PdNiGe in P4/nmm, +3% biaxial strain in the (001) plane / PW91 / mean density of states in a window of roughly ±0.2 eV centred on EF 0.191 states/eV per atom
Ir2Sn in P63/mmc, at 10 GPa / PBEsol / mean density of states in a window of roughly ±0.2 eV centred on EF 0.570 states/eV per atom
BaSrIrO4 in I4mm, -1% biaxial strain in the (001) plane / PBEsol / mean density of states in a window of roughly ±0.2 eV centred on EF 0.516 states/eV per atom / energy relative to the unstrained structure 3.176 meV/atom / mean in-plane normal stress in the tension-positive convention -3.487 GPa
MnPd₂Ge in Fm3̄m, on the lattice of MnCo2Ge / PBE / mean density of states in a window of roughly ±0.2 eV centred on EF 0.487 states/eV per atom / mean Fermi velocity ⟨vF⟩ 5.272 10⁵ m/s / spin polarization near the Fermi level -30.51 % / maximum local spin moment 3.747 μ_B
SbGa₂AlN₄ in P4̄2m / PBEsol / mean density of states in a window of roughly ±0.2 eV centred on EF 0.279 states/eV per atom
SrAl₂Si₂ in P3̄m1, at 6 GPa / PBE+D3 / mean density of states in a window of roughly ±0.2 eV centred on EF 0.131 states/eV per atom
V2W3N5 in P-6m2 / vdW-DF-cx / mean density of states in a window of roughly ±0.2 eV centred on EF 0.372 states/eV per atom
ω-Ti, at 12 GPa / PBE / mean density of states in a window of roughly ±0.2 eV centred on EF 0.934 states/eV per atom / isotropically averaged Drude plasma energy 3.627 eV / ab-plane unscreened plasma frequency 3.610 eV / Drude plasma frequency for light polarized along c 3.661 eV / ⟨ρλ⟩ (orientational average) 11.95 10⁻¹⁶ Ω m² / basal-plane ρλ 11.59 10⁻¹⁶ Ω m² [expt.: Ti (P63/mmc) at ambient pressure: plasma energy = 2.52 eV (Drude fit by eye to infrared optical constants)]
Ta2W in Fmmm, -0.75% uniaxial strain along [100] / r2SCAN+rVV10 / mean density of states in a window of roughly ±0.2 eV centred on EF 0.864 states/eV per atom / mean Fermi velocity ⟨vF⟩ 5.873 10⁵ m/s
Ba₃N in P6₃/mcm / PBE / mean density of states in a window of roughly ±0.2 eV centred on EF 0.773 states/eV per atom
NbSi₃C₂Ge₂ in Cmm2 / PBE / mean density of states in a window of roughly ±0.2 eV centred on EF 0.425 states/eV per atom
Hf₃WC₄ in Pm3̄m, on the lattice of Nb3WC4 / revPBE / mean density of states in a window of roughly ±0.2 eV centred on EF 0.274 states/eV per atom
InSbSeTe₂ in Imm2 / SCAN / mean density of states in a window of roughly ±0.2 eV centred on EF 0.393 states/eV per atom
MoReS4, sheet, +1% biaxial strain in its plane / LDA (VWN) / mean density of states in a window of roughly ±0.2 eV centred on EF 0.588 states/eV per atom
InGa3P3Sb in Pmm2, +1.2% uniaxial strain along [100] / PBEsol+D3(BJ) / mean density of states in a window of roughly ±0.2 eV centred on EF 0.016 states/eV per atom
Ta₂VRu₃Si₃ in Amm2, on the lattice of Zr2VRu3Si3 / optB88-vdW / mean density of states in a window of roughly ±0.2 eV centred on EF 0.882 states/eV per atom / spin polarization near the Fermi level 11.60 % / maximum local spin moment 0.916 μ_B
FeCoB in Fmmm / PBE / mean density of states in a window of roughly ±0.2 eV centred on EF 0.759 states/eV per atom / spin polarization near the Fermi level -23.86 % / maximum local spin moment 1.962 μ_B
HfNbO₄ in P4̄m2, +2% biaxial strain in the (001) plane / r2SCAN (remark: doubtful: the average over energy may be far from the value at the Fermi level itself, and can even change the other way) / mean density of states in a window of roughly ±0.2 eV centred on EF 0.656 states/eV per atom
Sc2PdO3S in P-6m2 / r2SCAN / mean density of states in a window of roughly ±0.2 eV centred on EF 0.472 states/eV per atom
ZrS₂ in Fm3̄m / WC (remark: doubtful) / mean density of states in a window of roughly ±0.2 eV centred on EF 0.185 states/eV per atom
Ta₂VP₃ in P6̄ / vdW-DF-cx / mean density of states in a window of roughly ±0.2 eV centred on EF 0.501 states/eV per atom / Hill shear modulus 50.92 GPa / Young's modulus (Voigt–Reuss–Hill average) 137.8 GPa / C11 199.2 GPa / C12 139.4 GPa / C13 114.4 GPa
BaFe₂HfO₆ in P4/mmm / PBEsol / mean density of states in a window of roughly ±0.2 eV centred on EF 0.514 states/eV per atom / spin polarization near the Fermi level -62.10 % / maximum local spin moment 2.080 μ_B
TiNbRuAl in F4̄3m / PBE / mean density of states in a window of roughly ±0.2 eV centred on EF 1.364 states/eV per atom / mean Fermi velocity ⟨vF⟩ 2.393 10⁵ m/s
VHfS₂Se₂, freestanding sheet / PW91 / mean density of states in a window of roughly ±0.2 eV centred on EF 0.474 states/eV per atom / spin polarization near the Fermi level 83.62 % / maximum local spin moment 1.359 μ_B
Co₂NiSi₆ in I4/mmm / AM05 / mean density of states in a window of roughly ±0.2 eV centred on EF 0.242 states/eV per atom
ZnSc₂S₄, freestanding sheet / MS2 (remark: doubtful) / mean density of states in a window of roughly ±0.2 eV centred on EF 0.251 states/eV per atom
TaW in P2/m, +0.5% uniaxial strain along [100] / r2SCAN / mean density of states in a window of roughly ±0.2 eV centred on EF 0.730 states/eV per atom / energy relative to the unstrained structure 0.243 meV/atom / uniaxial normal stress (compression negative) 0.918 GPa
ZnSiTe₃, freestanding sheet / r2SCAN / mean density of states in a window of roughly ±0.2 eV centred on EF 0.315 states/eV per atom
Pt₂GaSb in Pmn2₁, +2.4% biaxial strain in the (001) plane / PBEsol / mean density of states in a window of roughly ±0.2 eV centred on EF 0.274 states/eV per atom / energy relative to the unstrained structure 11.09 meV/atom / mean in-plane normal stress in the tension-positive convention 4.051 GPa
GdCu in Pm-3m, at 4 GPa / LDA (remark: doubtful) / mean density of states in a window of roughly ±0.2 eV centred on EF 0.853 states/eV per atom / mean Fermi velocity ⟨vF⟩ 4.390 10⁵ m/s
HfTiVN₃ in P3m1 / PW91 / mean density of states in a window of roughly ±0.2 eV centred on EF 0.517 states/eV per atom
NaCrWS4 in P2/m / r2SCAN / mean density of states in a window of roughly ±0.2 eV centred on EF 0.246 states/eV per atom / spin polarization near the Fermi level -63.11 % / maximum local spin moment 2.679 μ_B